With LAK, we obtain for stannite Cu2CdSnS4 [I-42m] (+1.2% uniaxial strain along [001]) a computed band gap of 0.57 eV. Experimentally, unstrained Cu2CdSnS4 (I-42m) has a band gap of 1.45 eV.
With optB86b-vdW, we obtain for V2ScN2 [Immm, no. 71] (remark: doubtful: it includes the strain energy of another functional's geometry) a formation enthalpy of -1.41 eV per atom.